Formula	Space group	Theory	Result
NiGa	P6/mmm	r2SCAN	magnetic moment 0.00 Bohr magnetons per atom
Zr₂Ta₂C₃N	I4/mmm	r2SCAN	modulus of elasticity in shear 202 GPa; modulus of elasticity in tension 489 GPa
Y₂O₂(O₂)	C2/m	r2SCAN+rVV10	D_calc 4.97 g cm⁻³; atomisation energy per atom 6.56 eV atom⁻¹
Na2LiTi3As3	P63/mcm	r2SCAN	magnetic moment 0.00 Bohr magnetons per atom
ZnBeO₂	Pna2₁	r2SCAN	B_0 183 GPa
CoAl₂VO₆	R3	r2SCAN	maximum atomic magnetic moment μ_max 2.44 μB; net magnetization 0.00 T; energy advantage of parallel spin alignment over the best alternative arrangement -10 meV per magnetic atom
CaGd₂Mg₂Si₃O₁₂	I4₁/acd	an estimate of Ce³⁺'s light (PBEsol ΔSCF and a learned potential's force constants)	predicted Stokes shift ΔS of the Ce³⁺ activator 0.27 eV; estimated bandwidth of each component of the Ce³⁺ emission doublet at 300 K 225 meV
NiRuGa₂	Fm3̄m	r2SCAN	D_calc 9.73 g cm⁻³; atomisation energy per atom 4.50 eV atom⁻¹; electronic DOS g(E_F) 0.44 per eV per atom